Calculated properties

hexagonal MoS₈W₃ (#187); HSE06+D3; calculated least direct gap 2.01 eV; calculated band gap with spin-orbit coupling 1.19 eV; density 7.48 g/cm³; energy above competing phases 0 meV/atom [observed: Mo0.25W0.75S2 (alloy, P63/mmc): band gap 2.27 eV (1 layer, 300 K, scanning tunnelling spectroscopy)]
Cs2InAlF6 (Fm-3m); r2SCAN; density 4.74 g/cm³; energy above competing phases 36 meV/atom; cohesive energy 4.42 eV/atom
orthorhombic AuNNbTa (#63); r2SCAN; density 14.20 g/cm³; energy above competing phases 83 meV/atom; cohesive energy 6.33 eV/atom; states at Fermi level 0.38 per eV per atom
orthorhombic F₃KPb (#62); HSE06; calculated least direct gap 4.66 eV; density 5.04 g/cm³; energy above competing phases 22 meV/atom